Simulation summary

Within PET-MAD-S 1.6 (machine-learned potential), Cd4ZnS5 (space group Imm2) is found to have a K0 of 62 GPa.
CaCdBr4 (space group C2/m) was studied in PBEsol+D3, where its K0 equals 28 GPa.
Within PBE, ordered Ge0.25Si0.75O2 (space group P2/m) is found to have a K0 of 251 GPa.
Within PBE, Al3P2As (space group P3m1) is found to have a K0 of 77 GPa.
Within SevenNet-l3i5 (machine-learned potential), NaCl-type YS is found to have a K0 of 96 GPa. Experiment gives it a bulk modulus of 93 GPa (powder, high-pressure energy-dispersive XRD).
Within PET-OMat-S (machine-learned potential), Mn2NiAgSb2 (space group R3m) is found to have a K0 of 84 GPa.
Within PET-OMat-S (machine-learned potential), TaNbP2 (space group Cm) is found to have a K0 of 195 GPa.
Within PBE, Zr2Sn3O10 (space group Cmmm) is found to have a K0 of 181 GPa.
HfSe2 (space group Pa-3) was studied in PET-MAD-S 1.6+D3(BJ) (machine-learned potential), where its K0 equals 101 GPa.
La3YN (space group Pm-3m) was studied in MACE-MPA-0 (machine-learned potential), where its K0 equals 48 GPa.
LuTlPI (space group R3m) was studied in PET-OMat-S+D3(BJ) (machine-learned potential), where its K0 equals 28 GPa.
Fe2Co3Ni2 (space group I4mm) was studied in MEAM (force field), where its K0 equals 190 GPa.